Computed values

Q: What does r2SCAN+rVV10 give for MgMnVTe3 in P-6m2?
A: The volume is 24.3 Å³ per atom.

Task: estimate the DFT (PBE) result for InPt$_2$Sm in P6$_3$/mmc.
Answer: E$_{form}$ -0.93 eV/atom

Measurements on RbI (rocksalt, Fm-3m) find a band gap of 6.1 eV.
Q: What does DD-RSH-CAM with spin-orbit coupling give for B2 RbI?
A: The calculated band gap is 5.95 eV.

Q: What does DFT (PBE) give for Os$_2$B$_3$ in P6$_3$/mmc?
A: The magnetic moment is 0.00 μB/atom.

Task: estimate the r2SCAN+rVV10 result for UPaO$_5$ in Ima2.
Answer: V$_{avg}$ (vs. Li, lower cutoff 0.05 V) 0.44 V, gravimetric Li capacity (0.05 V lower cut-off) 488 mAh/g and volume expansion on discharge to 0.05 V vs. Li metal 66 %

Q: What does r2SCAN meta-GGA give for AlFe$_2$ in P$\bar{3}$m1?
A: The mass per unit volume is 6.23 g cm⁻³, the signed distance to the hull of all other phases (positive above) is -31 meV/atom, the cohesive energy E$_c$ is 4.53 eV/atom and the electronic density of states at the Fermi level N(E$_F$) is 0.37 per eV per atom.

Task: estimate the DFT (PBE) result for Y$_4$La$_2$O$_9$ in C2/m.
Answer: mass per unit volume 5.71 g cm⁻³, signed distance to the hull of all other phases (positive above) 64 meV/atom and cohesive energy E$_c$ 7.02 eV/atom

Measurements on BeF2 (P3121) find a volume of 11.21 Å³/atom (100 K, diffraction).
Task: estimate the r2SCAN meta-GGA result for α-quartz BeF2 in P3121.
Answer: volume 10.8 Å³ per atom

Q: What does DFT (PBE) give for MnCo2PdN in P4/mmm?
A: The maximum on-site magnetic moment is 2.90 μ_B, the saturation magnetic polarisation J$_s$ is 1.36 T, the magnitude of the spin polarization at the Fermi level is 26 % and the energy gain of the FM state over the most stable alternative spin configuration is 56 meV per magnetic atom.

Task: estimate the r2SCAN meta-GGA result for Nb$_2$ZrGe$_2$ in P4/mbm.
Answer: mass per unit volume 8.01 g cm⁻³, signed distance to the hull of all other phases (positive above) 96 meV/atom, cohesive energy E$_c$ 5.89 eV/atom and electronic density of states at the Fermi level N(E$_F$) 0.26 per eV per atom

Task: estimate the rev-vdW-DF2 result for IrPSe in P2$_1$3.
Answer: E$_{form}$ -0.64 eV/atom

Task: estimate the r2SCAN meta-GGA result for hexagonal Pd2Ge in P-62m.
Answer: E$_{form}$ -0.52 eV/atom

Task: estimate the r2SCAN meta-GGA result for Mn$_3$W$_2$B$_5$ in Amm2.
Answer: maximum on-site magnetic moment 2.65 μ_B, saturation magnetic polarisation J$_s$ 0.95 T, magnitude of the spin polarization at the Fermi level 11 % and energy gain of the FM state over the most stable alternative spin configuration 22.8 meV per magnetic atom

Q: What does the RPA on formation and cohesion (on PBEsol's orbitals) give for YPd2Al3 in P6/mmm?
A: The ACFDT-RPA formation energy is -0.89 eV/atom and the RPA cohesive energy is 4.34 eV/atom.

Q: What does r2SCAN meta-GGA give for TlBeCl4 in P-3?
A: The magnetic moment is 0.00 μB/atom.

Task: estimate the HSEsol result for CuRb$_2$I$_3$ in Pnma.
Answer: magnetic moment 0.00 μB/atom